Calculated properties

We ran G0W0 with spin-orbit coupling on Ba$_2$WO$_6$ (P2$_1$/c) and found that its theoretical band gap is 5.05 eV.
When Be$_2$Li$_3$NaF$_8$ (Ima2) is calculated with HSE06, the theoretical band gap is 10.03 eV.
When Na2MgMnF6 (Pna21) is calculated with r2SCAN+U, the theoretical band gap is 4.34 eV.
We ran r2SCAN+U on FeBa$_2$SbO$_6$ (Fm$\bar{3}$m) and found that its theoretical band gap is 2.36 eV.
We ran HSE06 on Be$_3$SiP$_2$Se$_2$ (P$\bar{4}$m2) and found that its theoretical band gap is 2.08 eV.
We ran PBEsol on Nb$_6$AgS$_8$ (P$\bar{6}$) and found that its theoretical band gap is 0.00 eV.
When tetragonal AgI (P4/nmm) is calculated with DD-RSH-CAM with spin-orbit coupling, the theoretical band gap is 2.75 eV. In experiments on AgI (phase not stated), the band gap is 2.8 eV (298 K).
We ran HSE06 on IrPO$_4$ (Imma) and found that its theoretical band gap is 3.34 eV.
When AuNaO$_2$ (Cmcm) is calculated with HSE06, the theoretical band gap is 2.98 eV.
We ran HSE06+D3 on TiBiYO$_5$ (Pnma) and found that its theoretical band gap is 3.71 eV.
When LiCs$_3$F$_4$ (R$\bar{3}$c) is calculated with HSE06, the theoretical band gap is 7.26 eV.
When GaSiCN (P3m1) is calculated with HSE06, the theoretical band gap is 4.12 eV.
When TaCsB$_2$O$_6$ (Pmn2$_1$) is calculated with r2SCAN, the theoretical band gap is 3.96 eV.
We ran r2SCAN on Zn$_2$Ni$_4$CoSi$_8$ (I$\bar{4}$m2) and found that its theoretical band gap is 0.00 eV.
We ran DD-r2SCANH with spin-orbit coupling on Zn$_2$HgSbI$_3$ (Pmm2) and found that its theoretical band gap is 1.66 eV.
When V$_3$GeC$_2$ (P6$_3$/mmc) is calculated with r2SCAN, the theoretical band gap is 0.00 eV.
When Zr2Rh2GeTe (P-4m2) is calculated with PBEsol, the theoretical band gap is 1.08 eV.
We ran HSE06 on ZrY$_2$BaTe$_6$ (P$\bar{3}$1m) and found that its theoretical band gap is 1.24 eV.
We ran HSE06 on Ca$_3$SiO$_4$Br$_2$ (P$\bar{1}$) and found that its theoretical band gap is 5.85 eV.
When HfPt$_3$S$_8$ (P$\bar{3}$m1) is calculated with HSE06, the theoretical band gap is 1.57 eV.
We ran DD-r2SCANH with spin-orbit coupling on 3R-ScAgO$_2$ and found that its theoretical band gap is 3.99 eV. When it is measured, the optical gap is 3.8 eV (powder, diffuse reflectance).
When KBC$_5$ (P$\bar{6}$m2) is calculated with HSE06, the theoretical band gap is 0.89 eV.
When MgAgAu14 (P4/mmm) is calculated with r2SCAN+rVV10, the theoretical band gap is 0.00 eV.
When AuI (P4/nmm) is calculated with HSE06, the theoretical band gap is 0.97 eV.
When Cd$_4$Ba$_9$Sb$_8$Te (Pmc2$_1$) is calculated with HSE06, the theoretical band gap is 0.54 eV.
When Be$_9$Sb$_2$SiTe$_8$ (P$\bar{4}$m2) is calculated with HSE06, the theoretical band gap is 1.76 eV.
When Au$_2$SbAsTe$_2$ (Cc) is calculated with HSE06, the theoretical band gap is 0.59 eV.
When NbCu$_2$CsTe$_4$ (C2) is calculated with r2SCAN+rVV10, the theoretical band gap is 1.19 eV.
When AlZn$_3$Se$_4$ (P$\bar{4}$3m) is calculated with r2SCAN, the theoretical band gap is 0.00 eV.
We ran HSE06 on Be$_5$CdSe$_6$ (P31m) and found that its theoretical band gap is 3.87 eV.
We ran HSE06 on GeSi$_7$O$_{16}$ (P3$_1$21) and found that its theoretical band gap is 7.24 eV.
We ran r2SCAN on Al$_2$ZnSi$_4$P$_2$S (R3m) and found that its theoretical band gap is 0.89 eV.